DFT results

Task: estimate the r²SCAN result for a neutral Cu-on-Pd antisite (site 2 of 7) in Pd14CuBi (Amm2) (32-atom cell).
Answer: N(E) within ~0.4 eV of EF 1.208 states/eV per atom

Task: estimate the PBEsol result for the Ge_Al defect (site 2 of 5) in Al7AgLa2 (P-4m2) (substitution level 1/28).
Answer: N(E) within ~0.4 eV of EF 0.398 states/eV per atom

Q: What does r²SCAN+SOC give for Ga2AgAu7Sb2 (I4/mmm)?
A: The N(E) within ~0.4 eV of EF is 0.372 states/eV per atom.

Q: What does r²SCAN give for the neutral V_Pd defect (site 2 of 7) in Pd7Pt5 (Cm) (periodic cell with 36 atoms)?
A: The N(E) within ~0.4 eV of EF is 1.512 states/eV per atom.

Task: estimate the HSE06 result for NiPt (C2/m).
Answer: N(E) within ~0.4 eV of EF 0.301 states/eV per atom, spin polarization ratio near the Fermi energy -20.06 % and maximum site-projected spin moment 1.263 μ_B
Experimentally, Ni0.5Pt0.5 (alloy, Fm-3m) has an ordered moment of 0.28 μB (for Ni, magnetic diffuse neutron scattering).

Q: What does PBEsol give for the K_Sr defect in InAu4Sr (F-43m) (doped with 12.5% potassium)?
A: The N(E) within ~0.4 eV of EF is 0.491 states/eV per atom.

Task: estimate the r²SCAN result for a sheet of GaNi3Te2.
Answer: N(E) within ~0.4 eV of EF 0.578 states/eV per atom

Task: estimate the r²SCAN result for In substituting for Ti in Ti2GaN (P63/mmc) (25% In).
Answer: N(E) within ~0.4 eV of EF 0.390 states/eV per atom

Q: What does PBEsol give for CoPtNi2 (I4/mmm)?
A: The N(E) within ~0.4 eV of EF is 1.335 states/eV per atom, the spin polarization ratio near the Fermi energy is -56.24 % and the maximum site-projected spin moment is 1.787 μ_B.

Task: estimate the r²SCAN+rVV10 result for Bi2CoZr2Hf4 (Amm2).
Answer: N(E) within ~0.4 eV of EF 0.699 states/eV per atom

Q: What does r²SCAN+SOC give for Hf6Zr2Mn (P-62m)?
A: The N(E) within ~0.4 eV of EF is 1.077 states/eV per atom.

Task: estimate the r²SCAN+D3(BJ) result for VMoIr6 (P-6m2).
Answer: N(E) within ~0.4 eV of EF 0.505 states/eV per atom

Q: What does r²SCAN+D3(BJ) give for Nb2AgF12 (P-1)?
A: The N(E) within ~0.4 eV of EF is 0.192 states/eV per atom.

Q: What does PBEsol give for the Ge_C defect (site 2 of 4) in Al4Nb7TiC4 (P3m1) (doped with 6.25% germanium)?
A: The N(E) within ~0.4 eV of EF is 0.373 states/eV per atom.

Q: What does rVV10 give for the Ta_W defect (site 2 of 2) in MoTiW2Se8 (Cm) (substitution level 1/4)?
A: The N(E) within ~0.4 eV of EF is 0.518 states/eV per atom.

Task: estimate the HSE06 result for a neutral Ga-on-Pt antisite in Zr4PtGa3 (Pmm2) (32-atom cell).
Answer: N(E) within ~0.4 eV of EF 0.531 states/eV per atom